Calculated properties

When wurtzite cadmium telluride is calculated with HSE06, the theoretical lowest direct bandgap is 1.546 eV. In the lab, CdTe (P63mc) shows a band gap of 1.47 eV (film, UV-Vis absorption).
When KNaSrSn [F-43m, No. 216] (at the lattice parameters of KNaCaSn) is calculated with HSE06, the theoretical lowest direct bandgap is 1.549 eV.
We ran HSEsol on Hf2ZrTiO8 [Cmm2, No. 35] and found that its theoretical lowest direct bandgap is 4.367 eV.
When MgTiIrAl [F-43m, No. 216] is calculated with r²SCAN0, the theoretical lowest direct bandgap is 2.702 eV.
When CdZn3Se3Te [P3m1] is calculated with r²SCAN+rVV10, the theoretical lowest direct bandgap is 0.272 eV.
When Rb2TlI3 [Immm, No. 71] (biaxially strained by -0.75% in the (001) plane) is calculated with HSE06, the theoretical lowest direct bandgap is 4.221 eV, the energy relative to the unstrained structure is 0.330 meV/atom and the half-trace of the in-plane stress tensor (compression negative) is -0.146 GPa.
We ran GW (G0W0@HSE06) on MgCdZn2Se4 [P-42m, No. 111] and found that its theoretical lowest direct bandgap is 2.884 eV.
We ran B1WC on CdSnSeO6 [P312, No. 149] and found that its theoretical lowest direct bandgap is 3.057 eV.
When Sc2In2YN5 [R3m, No. 160] is calculated with r²SCAN+D3(BJ)-ATM, the theoretical lowest direct bandgap is 2.087 eV.
When fergusonite lanthanum niobate (biaxially strained by -1% in the (010) plane) is calculated with HSE06, the theoretical lowest direct bandgap is 5.466 eV. Experiment gives unstrained LaNbO4 (monoclinic fergusonite, C2/c) a band gap of 4.35 eV (powder, UV-vis diffuse reflectance).
We ran MVS on SrSnSeO6 [P312] (on the lattice of CaSnSeO6) and found that its theoretical lowest direct bandgap is 3.891 eV.
When hexagonal zinc telluride [P63mc, No. 186] (shear strain of +1.12% between the [1-100] and [11-20] directions) is calculated with LDA, the theoretical lowest direct bandgap is 1.012 eV. Experiment gives ZnTe (P63mc) a band gap of 2.3 eV (nanostructure, micro-photoluminescence of single nanowires at room temperature).